Calculated properties

Q: What does DFT (r2SCAN) give for Hf4Si3Ge (No. 6) (cell parameters taken from Pt4Si3Ge)?
A: The lowest optical phonon frequency at Γ (imaginary shown as negative) is 72.97 cm⁻¹.

Q: What does rigid-ion Morse (force field) give for K2NiF4-type C2S (+2.4% axial strain in the [110] direction)?
A: The volume per atom is 11.1 A^3/atom.
In experiments on unstrained Ca2SiO4 (P21/c), the volume is 12.24 Å³/atom (diffraction).

Task: estimate the DFT (PBEsol) result for Ba2TiNbO6 (No. 225) (under 6 GPa).
Answer: electron-phonon coupling constant λ 0.167 and mean free path of electrons at 300 K 16.85 nm

Q: What does DFT (r2SCAN) give for Mg4SSe3 (No. 221) (under 6 GPa)?
A: The volume per atom is 18.3 A^3/atom.

Q: What does optB86b-vdW give for Y6Co4NiPd (No. 139) (remark: doubtful: it includes the strain energy of another functional's geometry)?
A: The energy of mixing ΔE_mix (reference states: Y3Co2Ni and Y3Co2Pd, both in space group P4/mmm) is 4.844 meV/atom.

Q: What does r²SCAN+D3(BJ) give for Mg2CdZnO4 (No. 121)?
A: The ε(0) is 7.2.

Task: estimate the DFT (r2SCAN) result for NaLiAgP (No. 216).
Answer: E_form -0.37 eV per atom

Q: What does hybrid DFT (HSE06) give for orthorhombic CuGeO3 (Pmma) (remark: not the ground state)?
A: The calculated bandgap is 3.33 eV.
Experimentally, it has an optical gap of 3.5 eV (roughly, at an unstated temperature, from the absorption edge).